At the r2SCAN+D3(BJ) level, HfZrSnSe6 [P312] shows a lattice constant a of 6.576 Å, a lattice constant c of 6.257 Å, a density of 6.111 g/cm³, a mean distance to the nearest neighbour of 2.683 Å, a shortest distance from Zr to its first shell of neighbours of 2.701 Å and a longest distance from Zr to its first shell of neighbours of 2.701 Å.
At the DFT-r2SCAN level, KPtO6I [P312] shows a lattice constant a of 5.184 Å, a lattice constant c of 6.018 Å, a density of 5.419 g/cm³, a mean distance to the nearest neighbour of 2.013 Å, a shortest distance from I to its first shell of neighbours of 1.912 Å and a longest distance from I to its first shell of neighbours of 1.912 Å.
According to DFT-r2SCAN, MgZnS2 [P3m1] (+1.2% (0001) biaxial strain) has a lattice constant a of 3.953 Å, a lattice constant c of 6.320 Å, a density of 2.987 g/cm³, a mean distance to the nearest neighbour of 2.372 Å, a shortest distance from Zn to its first shell of neighbours of 2.339 Å and a longest distance from Zn to its first shell of neighbours of 2.393 Å.
According to DFT-r2SCAN, LiBeP [F-43m] has a lattice constant a of 5.363 Å, a density of 2.020 g/cm³ and a mean distance to the nearest neighbour of 2.322 Å. Experimentally, LiBeP (anti-PbFCl type, P4/nmm) has a density of 1.98 g/cm³.
According to DFT-r2SCAN, CuGeP2 [I-42d] (+2% biaxial strain in the (001) plane) has a lattice constant a of 5.431 Å, a lattice constant c of 10.24 Å, a density of 4.358 g/cm³, a mean distance to the nearest neighbour of 2.287 Å, a shortest distance from Ge to its first shell of neighbours of 2.350 Å and a longest distance from Ge to its first shell of neighbours of 2.350 Å.
According to DFT-r2SCAN, wurtzite BP (uniaxially strained by +1.6% along [11-20]) has a lattice constant a of 3.196 Å, a lattice constant c of 5.287 Å, a density of 2.942 g/cm³, a mean distance to the nearest neighbour of 1.958 Å, a shortest distance from B to its first shell of neighbours of 1.958 Å and a longest distance from B to its first shell of neighbours of 1.981 Å. In the lab, unstrained BP (F-43m) shows a density of 2.9 g/cm³.
According to DFT-r2SCAN, MnP-type WP [Pnma] (-1% (010) biaxial strain) has a lattice constant a of 5.680 Å, a lattice constant b of 3.295 Å, a lattice constant c of 6.145 Å, a density of 12.41 g/cm³, a mean distance to the nearest neighbour of 2.449 Å and a shortest distance from P to its first shell of neighbours of 2.449 Å. In experiments on WP (MnP-type orthorhombic, Pnma), a = 5.722, b = 3.243, c = 6.211 Å (300 K, Pnma setting, powder X-ray diffraction, on the paper's own axes). In experiments on unstrained WP (MnP-type, Pnma), the density is 12.3 g/cm³.
According to DFT-r2SCAN, V4W [R-3m] (at p = 12 GPa) has a lattice constant a of 4.201 Å, a lattice constant c of 12.85 Å, a density of 9.830 g/cm³, a mean distance to the nearest neighbour of 2.543 Å and a mean distance from the W site to its 8 nearest neighbours of 2.572 Å.
At the DFT-r2SCAN level, Cd4SeTe3 [I-42m] shows a lattice constant a of 6.453 Å, a lattice constant c of 12.89 Å, a density of 5.639 g/cm³ and a mean distance to the nearest neighbour of 2.737 Å.
At the DFT-r2SCAN level, TaNbW2C3 [R3m] shows a lattice constant a of 3.078 Å, a lattice constant c of 30.18 Å, a density of 13.62 g/cm³ and a mean distance to the nearest neighbour of 2.157 Å.
At the DFT-PBEsol level, ScAgO2 [P6_3/mmc] (-1% (0001) biaxial strain) shows a lattice constant a of 3.157 Å, a lattice constant c of 12.36 Å, a density of 5.753 g/cm³, a mean distance to the nearest neighbour of 2.067 Å, a shortest distance from O to its first shell of neighbours of 2.058 Å and a longest distance from O to its first shell of neighbours of 2.094 Å.
At the DFT-r2SCAN level, Sn3Ge2C [I-4m2] shows a lattice constant a of 4.070 Å, a lattice constant c of 17.43 Å, a density of 5.905 g/cm³, a mean distance to the nearest neighbour of 2.463 Å, a shortest distance from Sn to its first shell of neighbours of 2.336 Å and a longest distance from Sn to its first shell of neighbours of 2.595 Å.
At the DFT-r2SCAN level, GeSi3C3Sn [Cm] shows a lattice constant a of 6.788 Å, a lattice constant b of 6.871 Å, a lattice constant c of 5.767 Å, a density of 4.671 g/cm³, a mean distance to the nearest neighbour of 1.999 Å and a β of the conventional cell of 124.5 °.
According to r2SCAN+D3(BJ), NbSe2Cl2 [C2/m] has a lattice constant a of 6.353 Å, a lattice constant b of 11.40 Å, a lattice constant c of 6.945 Å, a density of 4.576 g/cm³, a mean distance to the nearest neighbour of 2.471 Å and a β of the conventional cell of 111.8 °.
According to DFT-PBEsol, Sn5Ge2Si3 [R3m] has a lattice constant a of 4.240 Å, a lattice constant c of 53.17 Å, a density of 4.954 g/cm³ and a mean distance to the nearest neighbour of 2.573 Å.
According to DFT-PBEsol, Ge2Si [Imm2] (uniaxially strained by -1.5% along [001]) has a lattice constant a of 3.966 Å, a lattice constant b of 11.89 Å, a lattice constant c of 5.494 Å, a density of 4.444 g/cm³, a mean distance to the nearest neighbour of 2.400 Å and a shortest distance from Ge to its first shell of neighbours of 2.392 Å.
At the DFT-PBEsol level, CaIn2Ge2 [C2/m] shows a lattice constant a of 7.653 Å, a lattice constant b of 4.442 Å, a lattice constant c of 7.179 Å, a density of 5.646 g/cm³, a mean distance to the nearest neighbour of 2.779 Å and a mean distance from Ge to its 7 nearest neighbours of 2.891 Å.
At the HSE06+D3 level, PtS2Cl2 [C2/m] (uniaxially strained by +0.8% along [010]) shows a lattice constant a of 13.83 Å, a lattice constant b of 3.612 Å, a lattice constant c of 4.298 Å, a density of 5.165 g/cm³, a mean distance to the nearest neighbour of 2.212 Å and a shortest distance from S to its first shell of neighbours of 2.063 Å.
At the r2SCAN+D3(BJ) level, TiS3 [Cmcm] (+1.5% biaxial strain in the (010) plane) shows a lattice constant a of 5.049 Å, a lattice constant b of 17.57 Å, a lattice constant c of 3.451 Å, a density of 3.126 g/cm³, a mean distance to the nearest neighbour of 2.247 Å and a shortest distance from S to its first shell of neighbours of 2.034 Å. In the lab, unstrained TiS3 (P21/m) shows a density of 3.25 g/cm³ (x-ray).
According to DFT-r2SCAN, BaPt2As [I-42d] has a lattice constant a of 5.230 Å, a lattice constant c of 16.17 Å, a density of 9.047 g/cm³, a mean distance to the nearest neighbour of 2.679 Å, a shortest distance from Ba to its first shell of neighbours of 3.489 Å and a longest distance from Ba to its first shell of neighbours of 3.698 Å.
At the DFT-r2SCAN level, SrAl4S7 [C2/c] (+1% uniaxial strain along [010]) shows a lattice constant a of 16.40 Å, a lattice constant b of 11.00 Å, a lattice constant c of 6.809 Å, a density of 2.367 g/cm³, a mean distance to the nearest neighbour of 2.293 Å and a shortest distance from Sr to its first shell of neighbours of 2.943 Å.
According to DFT-r2SCAN, GaB4As3PSb [P1] has a lattice constant a of 5.022 Å, a lattice constant b of 6.102 Å, a lattice constant c of 6.115 Å, a density of 5.213 g/cm³, a mean distance to the nearest neighbour of 2.089 Å and a shortest distance from B to its first shell of neighbours of 1.987 Å.
According to DFT-r2SCAN, Cs2PtCl2Br2 [Pmm2] has a lattice constant a of 4.841 Å, a lattice constant b of 7.593 Å, a lattice constant c of 7.585 Å, a density of 4.119 g/cm³, a mean distance to the nearest neighbour of 2.714 Å and a shortest distance from Cs to its first shell of neighbours of 3.547 Å.
According to DFT-r2SCAN, La2Rh2Ag [P2/m] (-1.2% (001) biaxial strain) has a lattice constant a of 3.977 Å, a lattice constant b of 3.834 Å, a lattice constant c of 7.901 Å, a density of 8.419 g/cm³, a mean distance to the nearest neighbour of 2.788 Å and a shortest distance from La to its first shell of neighbours of 2.826 Å.
At the DFT-HSE06 level, Cu4SnSiS6 [Cm] (-1.2% biaxial strain in the (001) plane) shows a lattice constant a of 6.457 Å, a lattice constant b of 11.14 Å, a lattice constant c of 6.272 Å, a density of 4.366 g/cm³, a mean distance to the nearest neighbour of 2.232 Å and a shortest distance from Sn to its first shell of neighbours of 2.350 Å.
According to DFT-r2SCAN, Al2Se2Te [I4_1md] has a lattice constant a of 7.319 Å, a lattice constant c of 10.79 Å, a density of 3.902 g/cm³, a mean distance to the nearest neighbour of 2.446 Å, a shortest distance from Te to its first shell of neighbours of 2.571 Å and a longest distance from Te to its first shell of neighbours of 2.571 Å.
According to DFT-r2SCAN, Ta2O5 [Pmmn] (uniaxially strained by -1% along [001]) has a lattice constant a of 3.841 Å, a lattice constant b of 13.04 Å, a lattice constant c of 3.838 Å, a density of 7.638 g/cm³, a mean distance to the nearest neighbour of 1.931 Å and a shortest distance from O to its first shell of neighbours of 1.900 Å. When unstrained Ta2O5 (orthorhombic) is measured, the density is 8.27 g/cm³.
According to DFT-r2SCAN, YSF [Pnma] (-1% (001) biaxial strain) has a lattice constant a of 11.33 Å, a lattice constant b of 3.981 Å, a lattice constant c of 5.369 Å, a density of 3.837 g/cm³, a mean distance to the nearest neighbour of 2.413 Å and a shortest distance from S to its first shell of neighbours of 2.705 Å. When unstrained YSF (hexagonal β, P63/mmc) is measured, the density is 3.97 g/cm³ (X-ray density).
According to DFT-HSE06, Sr2Sb2O7 weberite has a lattice constant a of 7.463 Å, a lattice constant b of 10.39 Å, a lattice constant c of 7.704 Å, a density of 5.904 g/cm³ and a mean distance to the nearest neighbour of 2.048 Å. In experiments on it, a = 7.456, b = 10.371, c = 7.686 Å (powder, on the paper's own axes).
At the DFT-r2SCAN level, CsVSe3 [C222_1] shows a lattice constant a of 7.627 Å, a lattice constant b of 13.30 Å, a lattice constant c of 5.766 Å, a density of 4.778 g/cm³ and a mean distance to the nearest neighbour of 2.606 Å.
According to DFT-r2SCAN, Sr2B2S5 [P1] has a lattice constant a of 5.658 Å, a lattice constant b of 6.087 Å, a lattice constant c of 7.964 Å, a density of 2.573 g/cm³ and a mean distance to the nearest neighbour of 2.069 Å.
According to DFT-r2SCAN, PdNiAuIn [Pmmm] (-1% biaxial strain in the (001) plane) has a lattice constant a of 3.747 Å, a lattice constant b of 3.969 Å, a lattice constant c of 4.146 Å, a density of 12.84 g/cm³, a mean distance to the nearest neighbour of 2.729 Å and a shortest distance from Au to its first shell of neighbours of 2.729 Å.